HSE06 run on chalcopyrite ZnSiP2, +2% biaxial strain parallel to (100), zero out-of-plane strain finished: computed smallest direct gap = 2.168 eV; vs lab value: unstrained ZnSiP2 (I-42d): smallest direct gap 3.03 eV (80 K, thermoreflection)
evGW0@r²SCAN run on Sn3HfS6Se2 (space group R-3m) finished: computed smallest direct gap = 1.632 eV
HISS run on Ta2HfO7 (space group Pa-3) finished: computed smallest direct gap = 6.691 eV
LDA run on TiSi2C3 (space group Pmm2) finished: computed smallest direct gap = 1.189 eV
GGA-PBEsol run on Zn3Mg3S2Te3Se (space group Cm), uniaxial [010] strain of -1% finished: computed smallest direct gap = 1.369 eV
GW (G0W0 from r²SCAN) run on ZnO (space group P63mc), +0.5% biaxial strain in the (11-20) plane finished: computed smallest direct gap = 2.199 eV; vs lab value: unstrained ZnO (wurtzite, P63mc): band gap 3.4 eV (300 K)
r²SCAN run on Lu2La4O9 (space group P-3m1) finished: computed smallest direct gap = 4.384 eV
GGA-PBEsol run on PdBaTe2O6 (space group C2/c) finished: computed smallest direct gap = 1.897 eV
SCAN run on TiCu4Te4 (space group I-42m) finished: computed smallest direct gap = 1.300 eV
B3PW91 run on baddeleyite-type TiO2, biaxial ε_∥ = +3%, (001) plane finished: computed smallest direct gap = 4.155 eV; vs lab value: unstrained TiO2 (anatase, I41/amd): smallest direct gap 3.98 eV (experiment quoted from earlier work)
r²SCAN+rVV10 run on CaSc2TiO6 (space group R-3) finished: computed smallest direct gap = 4.066 eV
HSE06 run on NaGeSb (space group P63mc), biaxial ε_∥ = -1%, (0001) plane finished: computed smallest direct gap = 1.247 eV, energy relative to the unstrained cell = 1.528 meV/atom, mean in-plane stress, positive in tension = -0.899 GPa
r²SCAN run on Zn2CdMgS4 (space group I-42m), keeping the MgCdZn2Se4 lattice finished: computed smallest direct gap = 2.057 eV
GW (G0W0 from r²SCAN) run on CuLi4NBrCl (space group Imm2), biaxial ε_∥ = -1%, (010) plane finished: computed smallest direct gap = 2.028 eV
HSE06 run on Mg2Cd3Se5 (space group R3m), under +1.2% shear between [1-100] and [11-20] finished: computed smallest direct gap = 1.912 eV, energy relative to the unstrained cell = 0.243 meV/atom, shear stress = 0.232 GPa
DD-r²SCANH run on AlB2N3 (space group P63mc) finished: computed smallest direct gap = 7.423 eV